First-principles data

| Crystal | Symmetry | System | Functional | Volume [Å³/atom] | lab value |
|---|---|---|---|---|---|
| Ti2RuAl3 | P3m1 | - | r²SCAN | 15.9 | - |
| PbAgBi | P63mc | - | PET-OMAD-S (machine-learned potential) | 27.2 | - |
| Ti3Co2Ga3 | P-62m | - | HSE | 14.1 | - |
| L12 zirconium trialuminide | Pm-3m | 6 GPa | r²SCAN+SOC | 16.2 | ZrAl3 (I4/mmm) at ambient pressure: volume = 17.34 Å³/atom (diffraction) |
| GaAl3PN3 | Pm | - | DFT-LDA | 12.4 | - |
| Ba3Mg2Cu2As4 | P-3m1 | - | HISS | 25.9 | - |
| CaWO4 (calcium wolframate) | I41/a | 12 GPa | GGA-PBEsol | 11.4 | CaWO4 (I41/a) at ambient pressure: volume = 13.04 Å³/atom (298 K, diffraction) |
| LiGaSSe | R3m | - | r²SCAN+D3(BJ) | 19.2 | - |